Simulation summary

AuCu3-type YIn₃ (Pm3̄m), (111) slab, thickness t = 10.7 Å
functional: DFT-LDA
remark: doubtful
density of states N(E) averaged over approximately EF ± 0.2 eV: 0.527 states/eV per atom

hexagonal-diamond germanium, (112̄0) slab, d_slab = 6.0 Å, hydrogen termination
functional: rSCAN
EA: 2.98 eV

scheelite hafnium germanate, Ge-site In (InGe), substituted fraction x = 1/4
functional: DFT-LDA
total spin magnetic moment of the cell: 0.998 μ_B
largest local magnetic moment (spin contribution): 0.107 μ_B

Mn₂PtNi₉ (P4/mmm)
functional: GGA-PBEsol
calculated VBM–CBM gap: 0.00 eV

WIrO4 (Cmmm)
functional: GGA-PBE
density of states N(E) averaged over approximately EF ± 0.4 eV: 0.310 states/eV per atom

ScBN2 (Pmn21)
functional: GGA-PBE
remark: doubtful: it includes the strain energy of another functional's geometry
enthalpy of formation: -1.16 eV per atom

Mg₂ZnO₃ (P3̄m1)
functional: HSE06@PBE
calculated Eg^dir: 5.078 eV

Nb₂CN (R3̄m), (112̄0) slab, thickness t = 4.7 Å
functional: GGA-PBEsol
specific surface energy: 3.05 J m⁻²

ordered SnSe₀.₇₅S₁.₂₅ (Cm), 2D sheet, 1L
functional: PBE+D3(BJ)
remark: doubtful
ionization potential (IP): 6.29 eV

B1 magnesium sulfide, (001) slab, thickness t = 12.9 Å
functional: r²SCAN
specific surface energy: 0.50 J m⁻²

Sc₂Nb₂AuAg (Cm), (010) slab, thickness t = 4.5 Å
functional: PET-OMat-S (machine-learned potential)
specific surface energy: 1.51 J m⁻²

MgSnSi₂O₆ (C2/c)
functional: MACE-MPA-0 (machine-learned potential)
enthalpy of formation: -2.62 eV per atom

BeZrB (P6̄m2), (112̄0) slab, thickness t = 5.1 Å
functional: GGA-PBEsol
workfunction: 3.94 eV

W2S3Te (Pmc21), sheet, 1 layer
functional: PBE+D3(BJ)
hole effective mass mh* harmonically averaged over directions: 0.521 m₀

ordered Ga₀.₅Al₀.₅Sb (R3m)
functional: GGA-PBEsol
mean atomic volume: 29.0 Å³ per atom

NiCu (P6̄m2), Cu-site Co (CoCu), doped with 12.5% cobalt
functional: r²SCAN
density of states N(E) averaged over approximately EF ± 0.4 eV: 0.872 states/eV per atom
spin polarization near the Fermi level: -57.36 %
total spin magnetic moment of the cell: 5.493 μ_B
largest local magnetic moment (spin contribution): 1.970 μ_B

NiPtSi (P31m), Si-site In (InSi) (next to 6 Ni and 3 Pt), substituted fraction x = 1/9
functional: GGA-PBEsol
a-axis length: 6.521 angstrom
c-axis lattice parameter: 3.229 angstrom
avg. dopant–NN distance (9 neighbors): 2.687 angstrom
volumetric strain based on volume per atom: 2.450 %

rock-salt scandium nitride
functional: rev-vdW-DF2
calculated occupied-unoccupied gap: 0.000 eV

wurtzite beryllium oxide
functional: GGA-PBEsol
mean atomic volume: 6.9 Å³ per atom
measured: volume 6.90 Å³/atom (diffraction)

wurtzite magnesium oxide, (101̄0) slab, thickness t = 11.4 Å
functional: GGA-PBEsol
calculated Eg^dir: 3.030 eV
measured: bulk MgO (Fm-3m): band gap 7.8 eV (direct)

ordered Hf₀.₄Zr₀.₂Ti₀.₄S₂ (C2)
functional: MACE-MPA-0+D3(BJ) (machine-learned potential)
minimum optical phonon frequency ω_min at the Γ point (imaginary modes negative): 46.41 cm-1

half-Heusler YNiBi, (110) slab, thickness t = 9.0 Å
functional: HSE
calculated Eg^dir: 0.314 eV

Na₂Zn₂S₃ (P2₁/c), (010) slab, thickness t = 7.1 Å
functional: GGA-PBEsol
mean nearest-neighbour distance: 2.376 angstrom
geometric slab thickness excluding atomic radii: 5.678 angstrom
shortest nearest-neighbor distance: 2.184 angstrom

rhombohedral tungsten disulfide, W-site In (InW), substituted fraction x = 1/16
functional: PET-OMat-S+D3(BJ) (machine-learned potential)
substitutional energy: 4.24 eV